DFT results

HfTiN2 (C2) | MS2 (remark: doubtful: it includes the strain energy of another functional's geometry) | formation energy -1.8 eV atom⁻¹
Sr2HfRuO6 (I4/m) | DFT (PBEsol) | DOS within ~0.2 eV of E_F 0.276 states/eV per atom | degree of spin polarisation around E_F -97.42 % | highest spin moment of any atom 1.059 Bohr magnetons
CoSb2 (Pnnm), +2% [010] uniaxial strain | DFT (PBEsol) | cell parameter a 5.517 angstrom | b-axis lattice constant 6.455 angstrom | unit cell dimension c 3.340 angstrom | crystallographic density D_x 8.444 g/cm³ | average nearest-neighbor distance 2.528 angstrom | minimum distance from Co to its nearest neighbors 2.528 angstrom [measured: unstrained CoSb2 (P21/c): density = 8.34 g/cm³ (300 K)]
Cs2BaSnI6 (P4/m), biaxially strained by +0.5% in the (001) plane | PET-MAD-S 1.6 (machine-learned potential) | volume 52 Å³/atom
PtPd3SiGe3 (Pm), biaxially strained by +2% in the (001) plane | DFT (LDA) | DOS within ~0.2 eV of E_F 0.267 states/eV per atom
GaAl3P3As (Cm), biaxially strained by -1% in the (001) plane | DFT (PBEsol) | maximum distance from Al to its first-shell neighbors 2.434 angstrom | lattice strain perpendicular to the (001) planes 0.822 %
BaTaO3 (Pm-3m) | DFT (r2SCAN) | volume 14 Å³/atom
Ba2TaSnO6 (P4/mmm), biaxially strained by +1.5% in the (001) plane | DFT (PBEsol) (remark: doubtful) | strain energy per atom 6.790 meV atom⁻¹
Cu2MnBr6, atomically thin sheet, ε_biax = +3% in plane | PET-OMat-S (machine-learned potential) | strain energy per atom 3.716 meV atom⁻¹ | mean normal membrane stress (tension positive) 0.410 N/m
Ba4ZrSnO8 (C2/m) | WC | conduction-band effective mass 0.47 m_0
alpha-quartz SiO2, biaxially strained by +1% in the (11-20) plane | HSE03 | calculated lowest direct bandgap 7.499 eV [measured: unstrained SiO2 (P42/mnm): optical gap = 8.75 eV (single crystal, 290 K, optical absorption threshold)]
TiNI, atomically thin sheet, +2% uniaxial strain along the shortest lattice vector | DFT (PBEsol) | strain energy per atom 3.517 meV atom⁻¹ | σ_2D (uniaxial, tensile positive) 2.681 N/m